| Compound | Symmetry | Case | Theory | Remark | Result | experimental value |
|---|---|---|---|---|---|---|
| Al5Si | Cmmm, no. 65 | - | r2SCAN meta-GGA | - | ρ 2.91 g cm⁻³; decomposition energy ΔE_d (compound minus competing phases) 96 meV per atom; E_coh 3.68 eV per atom; DOS at E_F 0.36 per eV per atom | - |
| olivine-type Ca2GeO4 | - | - | Boltzmann equation in r²SCAN | - | coherence fraction κ_C/(κ_P + κ_C) at room temperature from r2SCAN BTE calculations 5.39 %; lattice thermal conductivity anisotropy ratio κ_max/κ_min at room temperature (BTE, r2SCAN) 1.57; lattice thermal conductivity along the least conductive direction at room temperature (r2SCAN) 5.14 W/m-K; mean relative spectral width of the phonon modes at room temperature from Boltzmann transport theory at the r²SCAN level 1.57 %; average lattice thermal conductivity at room temperature from the Boltzmann transport equation with r2SCAN 7.06 W/m-K | Ca2GeO4 (cunyite, Pnma): thermal conductivity 0.03 W/(cm K) (298 K, Cr4+-doped laser crystal) |
| chalcopyrite BeSiP2 | - | - | r2SCAN meta-GGA | - | r2SCAN electronic dielectric constant 8.67 | - |
| Zn2(BO3)(OH) | P21, no. 4 | - | an optimally tuned hybrid (PBE-based) | - | short-range HFX fraction α_SR (tuned) 34.2 %; WF spread Ω for the orbital used to tune the hybrid 0.85 Å² | - |
| ThTi2O6 | C2/m | temperature: 300, mass of: Ti, mass: 118.7 | Boltzmann equation in the hybrid HSE06, with Ti's mass set to 118.7 | - | phonon ⟨Γ/ω⟩ at room temperature (HSE06, BTE, modified mass for one element) 8.53 % | - |
| Sc2Hf3Ge4 | P21/c, no. 14 | - | r2SCAN meta-GGA | - | formation enthalpy -0.83 eV per atom | - |
| HfTa3C2(10-13) | P-3m1, no. 164 | - | r2SCAN meta-GGA | - | specific surface energy 2.46 J/m2 | - |
| DyAgO2 | R-3m, no. 166 | temperature: 300, mass of: Dy, mass: 45.0 | Boltzmann equation in r²SCAN, with Dy's mass set to 45 | - | coherence fraction κ_C/(κ_P + κ_C) at room temperature from r2SCAN BTE calculations with one element's mass modified 1.11 %; four-phonon scattering fraction for heat-carrying modes at room temperature from the Boltzmann transport equation with r2SCAN and an altered atomic mass for one element 21.4 %; κ-weighted median phonon MFP at room temperature with mass substitution on one element (Boltzmann transport, r2SCAN meta-GGA) 25.1 nm; lattice thermal conductivity along the a axis at room temperature from the Boltzmann transport equation in r2SCAN with the atomic mass of one element changed 15.45 W/m-K; phonon thermal conductivity along the b axis at room temperature from r²SCAN Boltzmann transport calculations with the mass of one atomic species modified 15.45 W/m-K; lattice thermal conductivity along the c axis at room temperature (BTE, r2SCAN, one element's mass modified) 18.72 W/m-K | - |
| Li2MgSiSe4 | I-42m, no. 121 | - | r²SCAN+rVV10 | - | bulk modulus B_0 41 GPa | - |
| NaAl5Ti2O12 | Pbam, no. 55 | - | r2SCAN meta-GGA | - | formation enthalpy -3.23 eV per atom | - |
| InSbS3 | Pnma | - | AMSET without the carriers' screening of phonons (r²SCAN's bands fitted to HSE06's, with spin-orbit coupling) | - | hole mobility at 900 K (AMSET) 1 cm²/Vs; maximum p-type power factor at 900 K from AMSET 7.1 μW/(cm K²); AMSET thermopower at 900 K for 10¹⁹ cm⁻³ hole doping 586 μV K⁻¹; p-type zT_max at 900 K for an assumed κ_lat 0.52; μ_h (AMSET, 900 K, second-best axis) 2 cm²/Vs; polar optical phonon scattering rate of holes in the pure crystal at 900 K 678.6 per ps | - |
| MgZnSeS | P3m1, no. 156 | - | HSE06 hybrid DFT | - | formation enthalpy -1.15 eV per atom | - |
| Sc2CoAl8 | P4/mmm, no. 123 | - | r2SCAN meta-GGA | - | shear modulus of elasticity 80 GPa; tensile modulus 190 GPa | - |
| Li2ZnSnS4 | Pc | - | r²SCAN+rVV10 | - | r2SCAN-BTE κ_l ∥ a at room temperature 8.56 W/m-K; b-axis lattice thermal conductivity at room temperature from the Boltzmann transport equation with r2SCAN 7.48 W/m-K; c-axis lattice thermal conductivity at room temperature from the Boltzmann transport equation with r2SCAN 7.62 W/m-K; cutoff MFP giving half of the total lattice thermal conductivity at room temperature by the BTE with the r2SCAN meta-GGA 111.2 nm; r2SCAN-BTE orientationally averaged lattice thermal conductivity at room temperature in the isotopically pure limit 7.85 W/m-K; r2SCAN BTE 4ph share of heat-carrying phonon scattering at room temperature 11.1 % | - |
| rocksalt YBi | - | - | r²SCAN+rVV10 | - | computed band-gap energy 0.00 eV | band gap 0 eV (metallic, no gap) |
| NaC6O3N3H15Br | P31c, no. 159 | - | derived from HSE06+D3, and from the Bethe-Salpeter equation (on r²SCAN's bands, from G0W0's gap), with any spin-orbit correction | - | lowest bright exciton energy (incl. any SOC shift) 6.53 eV | - |
| Zn2GeSiN4 | P21, no. 4 | - | r2SCAN meta-GGA | - | ρ 5.51 g cm⁻³; decomposition energy ΔE_d (compound minus competing phases) 6 meV per atom; E_coh 4.46 eV per atom | - |
| Rb3TbI6 | C2, no. 5 | - | r²SCAN+rVV10 | - | shear modulus of elasticity 3 GPa; tensile modulus 9 GPa | - |
| C15 ScIr2 | Fd-3m | - | r²SCAN, from the Fermi surface | - | mean plasma energy ħω_p 2.79 eV | - |
| AgHg2InTe4 | I-42m | - | Boltzmann equation in r²SCAN+rVV10 | without scattering by electrons | lattice thermal conductivity anisotropy ratio κ_max/κ_min at room temperature (BTE, r2SCAN) 1.22; r2SCAN BTE phonon thermal conductivity κ_ph in the direction of poorest heat conduction at room temperature 0.56 W/m-K; average lattice thermal conductivity at room temperature from the Boltzmann transport equation with r2SCAN 0.64 W/m-K | - |
| SnBr2 | Pnma | (001) surface | r²SCAN+rVV10 | - | specific surface energy 0.22 J/m2 | - |
| Ru2B3 | P63/mmc, no. 194 | - | r2SCAN meta-GGA | - | electrical resistivity of a square nanowire 8 nm wide at room temperature (r2SCAN, with any SOC correction) 13.4 μΩ-cm; τ_Drude (300 K, r2SCAN, SOC-corrected where applicable) 39.3 fs; phonon contribution to the resistivity at 77 K from Ziman's formula with the r2SCAN functional and any spin-orbit coupling (SOC) correction 0.35 μΩ-cm; plasma frequency (r2SCAN, with any SOC correction) 4.90 eV; phonon-limited TCR at room temperature (r2SCAN, including any SOC correction) 0.466 % per K; maximum-to-minimum directional resistivity ratio 1.93 | - |
| TlTa3O9 | P21/m, no. 11 | - | r2SCAN meta-GGA | - | shear modulus of elasticity 61 GPa; tensile modulus 148 GPa | - |
| AcHgTl | P63mc, no. 186 | - | r²SCAN+rVV10 | - | V/N 30.0 A^3/atom | - |